compound & space group & system & theory & remark & result & expt. \\
\hline
CdIn2Se4 & I-42m & (101) surface, 15.5 Å film & PBEsol & - & valence band maximum below the vacuum level 5.70 eV & - \\
MoHfN$_{2}$ & #187 & - & PBEsol & - & formation enthalpy -1.06 eV per atom & - \\
InGaSb2 & P1 & neutral Sb vacancy (next to 2 Ga and 2 In), 36-atom cell, from the pure elements & r²SCAN & doubtful & energy of formation 2.68 eV & - \\
InAgAu$_{3}$ & #156 & neutral vacant Au site (Va$_{Au}$) (next to 2 Ag, 6 Au and 3 In), supercell size: 30 atoms, reference: pure elements & PET-OMat-S (machine-learned potential) & - & energy of formation 0.64 eV & - \\
W$_{2}$V & #69 & - & PET-OMAD-S (machine-learned potential) & - & formation enthalpy -0.05 eV per atom & - \\
TaHf$_{3}$Se$_{7}$Te & #156 & neutral Ta self-interstitial (Ta$_{i}$), 36 atoms per supercell & PBE & - & mean density of states in a window of roughly ±0.4 eV centred on E$_{F}$ 0.416 states/eV per atom & - \\
Al$_{2}$Ni & #164 & - & PBEsol & - & mean density of states in a window of roughly ±0.2 eV centred on E$_{F}$ 0.385 states/eV per atom; Fermi-surface average of v$_{F}$ 6.347 10⁵ m/s & - \\
antiperovskite Ca3SnO & Pm-3m & - & LDA & - & volume 21.0 Å³ per atom & volume = 22.59 Å³/atom (diffraction) \\
ZrHf$_{3}$S$_{4}$Se$_{4}$ & #6 & freestanding sheet, 2 layers thick & HSE06 & - & calculated direct gap E$_{g}$,dir 1.375 eV & - \\
GeC & - & freestanding sheet & PBEsol & - & valence band maximum below the vacuum level 4.93 eV & - \\
TiSrO$_{3}$ & #194 & neutral vacant O site (Va$_{O}$) (6-fold site), 30 atoms per supercell & r²SCAN & doubtful: the moment doesn't fit the electron count, so bands are partly filled on this k-mesh & total spin moment m$_{s}$ of the cell 1.107 Bohr magnetons; maximum local spin moment 0.111 Bohr magnetons & - \\
HfNbS4 & P-3m1 & - & LDA & - & mean density of states in a window of roughly ±0.4 eV centred on E$_{F}$ 0.349 states/eV per atom & - \\